Calculated properties

Crystal & Space group & Functional & Result & experiment \\
\hline
BaAuF & P4/nmm & DFT-HSE06 & calculated minimum direct band gap 2.01 eV; calculated Eg (with SOC) 1.57 eV & - \\
La2S3 & Pnma & r2SCAN+D4 & calculated VBM–CBM gap 1.32 eV & La2S3 (phase not stated): band gap 2.8 eV \\
UFe2C2 & P-3m1 & DFT-r2SCAN & magnetic moment per atom 0.00 μB per atom & - \\
AgAsSe2 & R-3m & r2SCAN+rVV10 & cell volume per atom 21.1 A^3/atom & volume 22.54 Å³/atom (diffraction) \\
LuBiO3 & P4/nmm & r2SCANh & magnetic moment per atom 0.00 μB per atom & - \\
Li4NiFe3O8 & P2/m & DFT-r2SCAN & formation enthalpy -1.79 eV/atom & - \\
Pb2Al2Sb2Te3 & R-3m & r2SCAN+rVV10 & cell volume per atom 33.3 A^3/atom & - \\
RuSe2 & Pnnm & DFT-r2SCAN & formation enthalpy -0.51 eV/atom & RuSe2 (Pa-3): formation enthalpy -175.3 kJ/mol (298 K) \\